Calculated properties

Calculations on Nb₃C₂ (R3m, #160) with PET-OMAD-S (machine-learned potential) (remark: without LO-TO splitting) yield a highest-frequency Γ mode without LO–TO splitting of 656 1/cm.
With DFT (LDA), we obtain for IrV (Pm3̄m, #221) (remark: doubtful) a formation energy of -0.2 eV per atom.
With DFT-PBEsol, we obtain for Zr3Ru2NbN6 (P3m1) a cell volume per atom of 11 Å3/atom.
With DFT-PBEsol, we obtain for Ba2CrNbS6 (Fm-3m) (remark: not the ground state) a formation energy of -1.4 eV per atom.
With CAM-B3LYP, we obtain for CdSnN2 (I-42d) a cell volume per atom of 15 Å3/atom.
Calculations on silicon (Si) (C2/m, #12) with PET-OMAD-S (machine-learned potential) yield a cell volume per atom of 21 Å3/atom. Experiment gives Si (Fd-3m) a volume of 20.02 Å³/atom (diffraction).
Calculations on ReNb₃S₈ (R3m, #160) with vdW-DF3-opt2 (remark: doubtful: the gap is so narrow that the bands may be inverted) yield a mh* (harmonic average over directions) of 0.123 m_0.
Calculations on Ni₃W (R3̄m, #166) with MACE-MPA-0 (machine-learned potential) yield a highest Γ-point phonon frequency of the simulation cell of 229.9 1/cm.
With hybrid DFT (HSE06), we obtain for Cu₂Pt₃ (R3̄m, #166) a lowest Γ-point phonon frequency excluding acoustic modes (imaginary reported as negative) of 42.87 1/cm.
With vdW-DF, we obtain for LaMg₃ (Fm3̄m, #225) a cell volume per atom of 27 Å3/atom. Measurements on it find a volume of 26.29 Å³/atom (diffraction).
With DFT-PBEsol, we obtain for Pd₂YBaP₂ (P3̄m1, #164) (remark: without LO-TO splitting) a highest-frequency Γ mode without LO–TO splitting of 309 1/cm.
With PET-MAD-S 1.6 (machine-learned potential), we obtain for CsRbAu2Br2F4 (Cm) a compression modulus of 13 GPa.